First-principles data

rock-salt magnesium selenide; DD-r2SCANH with spin-orbit coupling; calculated band gap 3.26 eV; vs experiment: MgSe (zincblende, F-43m): band gap 4.0 eV
zinc monoarsenide (ZnAs) in Pbca; DFT-HSE06; calculated band gap 0.92 eV; vs experiment: band gap 0.9 eV (diffuse reflectance)
nickel hexacyanoplatinate (NiPt(CN)$_{6}$) in Fm-3m; DFT-HSE06; calculated band gap 6.11 eV
Ba2 La1 O6 Sb1 in R-3; DFT-HSE06; calculated band gap 5.94 eV
Sn1 Te4 Zr1 in Cmc2$_{1}$; DFT-r2SCAN; calculated band gap 0.46 eV
NaGaP in C2/m; DFT-PBEsol; calculated band gap 0.44 eV
diselenium pentoxide (Se$_{2}$O$_{5}$) in P2$_{1}$/c; DFT-HSE06; calculated band gap 4.68 eV
hexaindium heptasulfide (In$_{6}$S$_{7}$) in P2$_{1}$/m; DFT-HSE06; calculated band gap 0.81 eV; vs experiment: band gap 0.93 eV (optical band-edge spectroscopy)
Ag1 Cd1 In1 Se3 in C222$_{1}$; DD-r2SCANH with spin-orbit coupling; calculated band gap 1.18 eV
Ca8 In16 O31 Se1 in R3m; r2SCANh; calculated band gap 2.81 eV
Al2 P4 Sr3 in C2/c; HSE06 with spin-orbit coupling; calculated band gap 1.95 eV
As4 Mg1 Si2 Zn1 in I-4; DD-r2SCANH with spin-orbit coupling; calculated band gap 1.89 eV
Ag2 Pm3 in P4/mmm; DFT-r2SCAN (remark: 4f levels left out); calculated band gap 0.00 eV
Zn4TeSe3 in Pmm2; HSE06+D3; calculated band gap 2.08 eV
Bi1 Sb2 Se4 in Cmcm; DFT-HSE06; calculated band gap 0.00 eV
Rb2O2 in Immm; DFT-HSE06; calculated band gap 3.40 eV